Calculated properties

## MnP-type VAs [Pnma], no spin
r²SCAN results
E$_{form}$: -0.57 eV atom⁻¹

## Sr$_{2}$GaGeN [P2$_{1}$/m, monoclinic]
HSE results
net magnetization: 0.00 μ_B/atom

## Rb$_{2}$CuRhF$_{6}$ [Fm$\bar{3}$m, cubic]
r2SCAN+rVV10 results
net magnetization: 0.00 μ_B/atom

## CsZnGaSe$_{3}$ [Amm2, orthorhombic]
r²SCAN results
calculated density: 4.88 g/cm³
E$_{compound}$ − E$_{competing}$ phases: 38 meV per atom
energy of cohesion: 3.13 eV atom⁻¹

## Li2ZnSi [P63/mmc]
r2SCAN+rVV10 results
ratio of the second-largest to the largest principal plasma energy: 1

## CeThO4 [P4/mmm]
HSE results
computed smallest direct band-gap energy E$_{g}$,dir: 3.40 eV

## LiSc(CN$_{2}$)$_{2}$ [C2/m, monoclinic]
GGA-PBEsol results
static k value: 13.8

## ZnTe [P6422]
r2SCAN+rVV10 results
calculated density: 6.29 g/cm³
E$_{compound}$ − E$_{competing}$ phases: 141 meV per atom
energy of cohesion: 2.49 eV atom⁻¹
measured: ZnTe (F-43m): density = 5.7 g/cm³ (300 K), cohesive energy = 109 kcal/mol

## GaAlO$_{3}$ [R32, rhombohedral]
HSE results
computed smallest direct band-gap energy E$_{g}$,dir: 6.21 eV
calculated density: 5.31 g/cm³
E$_{compound}$ − E$_{competing}$ phases: 26 meV per atom
measured: GaAlO3 (alloy, R-3c): band gap = 6.45 eV (film, XPS energy-loss onset)

## ZnInGaSe$_{4}$ [I$\bar{4}$, tetragonal]
HSE06 with spin-orbit coupling results
fraction of the CBM spin texture along a single axis (HSE06): 50 %
HSE06-calculated overall uniaxial share of spin polarisation at the conduction band edge: 50 %
valley splitting at the valence band maximum (HSE06): 0.000 meV
HSE06+SOC band gap indirectness (E$_{dir}$ − E$_{g}$): 0.00 eV

## Na$_{3}$LuF$_{6}$ [Cm, monoclinic]
r2SCAN+rVV10 results
atomic volume: 12.7 Å³ per atom

## RuZn$_{3}$ [I4/mmm, tetragonal]
r²SCAN results
maximum local moment m$_{max}$: 0.50 Bohr magnetons
spontaneous magnetization: 0.10 T
absolute spin polarisation at the Fermi level: 3 %
energy by which FM order is favored over the best competing order: 12 meV per magnetic atom

## AsTeI [Pnma, orthorhombic]
r2SCAN+D4 results
E$_{form}$: -0.12 eV atom⁻¹

## LiSc$_{3}$O$_{4}$ [I4/mmm, tetragonal]
r²SCAN results
calculated density: 4.13 g/cm³
E$_{compound}$ − E$_{competing}$ phases: 32 meV per atom
energy of cohesion: 6.33 eV atom⁻¹
total DOS at the Fermi energy: 0.28 per eV per atom

## CsTlF$_{4}$ [Amm2, orthorhombic]
r²SCAN results
net magnetization: 0.00 μ_B/atom

## SbI$_{2}$Cl [Immm, orthorhombic], gap: HSE06, wavelength: 589, thickness: 500
r²SCAN results
computed Kane energy parameter of the lowest vertical band-to-band transition: 2.11 eV

## YRuH3 [Cmcm]
GGA-PBEsol results
atomic volume: 9.7 Å³ per atom

## LiBiCl$_{4}$ [I4$_{1}$/a, tetragonal]
r2SCAN, of the electrons alone, at long wavelengths results
birefringence Δn: 0.130
RI: 2.066

## LiCu$_{5}$Br$_{6}$ [P3m1, trigonal]
optB86b-vdW results
atomic volume: 22.3 Å³ per atom

## L12 Pd$_{3}$Sn [Pm$\bar{3}$m, cubic]
r2SCAN, from the optical spectrum results
ω$_{p}$,intra: 2.17 eV

## Cs2RbTlF6 [Fm-3m]
HSE results
computed smallest direct band-gap energy E$_{g}$,dir: 6.12 eV

## antiperovskite SrPt$_{3}$P
r²SCAN results
integrated solar absorptance A$_{sol}$ of an optically flat surface: 45 %
plasmonic figure of merit −ε′/ε″ at 633 nm: 0.00
reflectance at 633 nm: 55 %
T$_{vis}$ (daylight, 10 nm thick film): 21 %
polarised reflectance contrast ΔR at 633 nm: 6 points
ratio of the second-largest to the largest principal plasma energy: 0.86

## SnTe [Cmcm, orthorhombic]
r2SCAN with spin-orbit coupling results
signed inversion gap at the r2SCAN level (positive if normal, negative if inverted): 1.27 eV

## CsAuO$_{2}$ [Cmcm, orthorhombic]
r2SCAN+rVV10 results
E$_{form}$: -0.88 eV atom⁻¹